* PbCo2F6 [P-31m]: GGA-PBEsol maximum local spin moment 2.667 μ_B
* Sc4CoCu3 [P4/mmm, tetragonal], -3.6% (001) biaxial strain, out-of-plane dimension fixed: r²SCAN (remark: doubtful) maximum local spin moment 1.142 μ_B, strain energy 31.21 meV per atom
* ScTiTa2O8 [P2, monoclinic], in the LuScTa2O8 lattice: mBEEF maximum local spin moment 0.928 μ_B
* BaErP2O8 [P-3m1, trigonal]: GGA-PBEsol maximum local spin moment 3.028 μ_B
* MgV2S4 [Fd-3m, cubic], spin-parallel state: DFT-LDA maximum local spin moment 1.643 μ_B
* Eu6Ir2N6O [R-3, rhombohedral]: PBE+U maximum local spin moment 6.680 μ_B
* TiFeO3 [R3c]: HSE maximum local spin moment 3.710 μ_B [experiment: TiFeO3 (R-3): ordered moment 4 μB (for Fe, approximate, neutron diffraction)]
* BiCrCl6 [C2], spins parallel: DFT-LDA maximum local spin moment 2.733 μ_B
* ReRu2Sb [Fm-3m, cubic], in the MnRu2Sb lattice: GGA-PBEsol maximum local spin moment 0.903 μ_B
* LiMgFeO3 [Imm2, orthorhombic]: DD-RSH-CAM maximum local spin moment 4.369 μ_B
* CaMnO2 [Pmmn, orthorhombic], P = 2 GPa: GGA-PBEsol maximum local spin moment 4.255 μ_B
* MnNiV2O7 [C2, monoclinic], -4.5% uniaxial deformation along [001]: GGA-PBEsol (remark: not the ground state) maximum local spin moment 3.867 μ_B, strain energy 8.345 meV per atom, axial stress under uniaxial loading (tensile positive) -4.997 GPa
* Cd2CoC10N4O8H14Cl4 [P-1, triclinic]: PBEsol+SOC maximum local spin moment 2.603 μ_B, largest magnitude of the atomic orbital moment μL 0.131 μ_B
* Cs2MnF2Br4 [I4/mmm]: DD-RSH-CAM maximum local spin moment 3.712 μ_B
* BaFeSeO6 [C2, monoclinic], spin-parallel state: HSE maximum local spin moment 1.909 μ_B
* ScFeO3 [P4mm, tetragonal]: r2SCAN0 maximum local spin moment 4.155 μ_B, median energy of optical excitations 9.858 eV [experiment: ScFeO3 (R3c): ordered moment 3.71 μB (for Fe, roughly, at 5 K)]
* CuMnGaS3 [P1, triclinic], collinear uudd ordering: HSE maximum local spin moment 4.410 μ_B, energy difference ΔE with respect to the FM-initialised solution -2.171 meV per Mn atom
* CuS2O7 [P-1, triclinic]: B3PW91 maximum local spin moment 0.797 μ_B
* CrRuIrGa [R3m, rhombohedral], -2% uniaxial deformation along [1-100]: GGA-PBEsol (remark: doubtful: the result may have an error that comes from the set-up or the analysis) maximum local spin moment 2.147 μ_B
* CdMnSSe [Pmm2], spins ferromagnetic: DFT-LDA maximum local spin moment 4.142 μ_B
* SrMnSb2 [P4/nmm, tetragonal]: SCAN+rVV10 maximum local spin moment 4.083 μ_B [experiment: SrMnSb2 (orthorhombic Pnma): ordered moment 4 μB (single crystal, for Mn, 80 K, single-crystal neutron diffraction)]
* SrFeRuO6 [P-31m]: HSE (remark: doubtful: the run may have ended in a false, metastable or unconverged electronic or spin state) maximum local spin moment 3.049 μ_B
* ScCoC [P4_2/mmc, tetragonal], AFM, alternating (001) planes: r²SCAN (remark: doubtful) maximum local spin moment 0.775 μ_B
* hexagonal Gd2O3 [P-3m1], +1% biaxial strain in the (10-10) plane: SOGGA11 maximum local spin moment 6.780 μ_B, strain energy 0.449 meV per atom, mean biaxial stress (tension positive) 0.765 GPa
* Li2MnBr5 [Cm, monoclinic]: HSE maximum local spin moment 3.965 μ_B
* C6H18Cr2N12 [R-3, rhombohedral], uniaxial strain ∥ [1-100]: +1.6%, transverse dimensions constant: r²SCAN maximum local spin moment 2.701 μ_B
* Cu2CoCrO4 [P-3m1, trigonal], ↑↑↓ spin order: r²SCAN maximum local spin moment 2.425 μ_B, ΔE relative to the FM-initialised state 0.004 meV per Cr atom
* MgMn3Hg2Te6 [C2]: GGA-PBEsol maximum local spin moment 4.247 μ_B
* Ti2ZrMoSe8 [C2/m, monoclinic], +3% (100) biaxial strain, out-of-plane dimension fixed: HISS maximum local spin moment 1.997 μ_B
* NdCuSn3 [I4mm, tetragonal]: rMS-RPBEl (remark: not the ground state) maximum local spin moment 3.230 μ_B
* MgMnW2O8 [P2, monoclinic], spin-parallel state: GGA-PBEsol maximum local spin moment 3.868 μ_B
* C10H2CuF12O4 [P-1, triclinic]: rVV10 maximum local spin moment 0.591 μ_B